DFT results

Formula, Symmetry, Method, Result, observed
"PdF3 (palladium(II,IV) fluoride)", No. 148, HSE06, theoretical minimum vertical gap between the valence and conduction bands 2.54 eV, -
AlBeNaP2, No. 156, HSE06, theoretical minimum vertical gap between the valence and conduction bands 3.45 eV; calculated density 2.24 g/cc; formation energy ΔEcp relative to the most competing phases 10 meV per atom, -
Mn2BeBa3O6, No. 5, HSE06, theoretical minimum vertical gap between the valence and conduction bands 3.05 eV, -
Sn2Ba3O7, No. 139, HSE06, theoretical minimum vertical gap between the valence and conduction bands 3.87 eV, -
SnO2 (stannic oxide), No. 8, HSE06, theoretical minimum vertical gap between the valence and conduction bands 2.45 eV; calculated density 6.29 g/cc; formation energy ΔEcp relative to the most competing phases 243 meV per atom, "SnO2 (P42/mnm): density 7 g/cm³ (288 to 298 K); SnO2 (rutile, P42/mnm): band gap 3.8 eV (powder, UV-vis-NIR diffuse reflectance)"
CoRbO2, No. 33, r2SCAN+U, theoretical minimum vertical gap between the valence and conduction bands 1.72 eV, -
Cr2Cd3O6, No. 12, r2SCAN+U, theoretical minimum vertical gap between the valence and conduction bands 1.02 eV, -
Ag2PdBr6, C2/m, HSE06, theoretical minimum vertical gap between the valence and conduction bands 0.76 eV, -
ScLiK2Sb2, No. 21, HSE06, theoretical minimum vertical gap between the valence and conduction bands 1.89 eV, -
SnNaN, No. 186, r2SCAN+rVV10, theoretical minimum vertical gap between the valence and conduction bands 1.78 eV, -
MoVCrO6, No. 31, r2SCAN+U, theoretical minimum vertical gap between the valence and conduction bands 0.64 eV, -
K2CaCdAs2, Ibam, HSEsol, theoretical minimum vertical gap between the valence and conduction bands 1.58 eV; calculated density 3.57 g/cc; formation energy ΔEcp relative to the most competing phases 35 meV per atom, -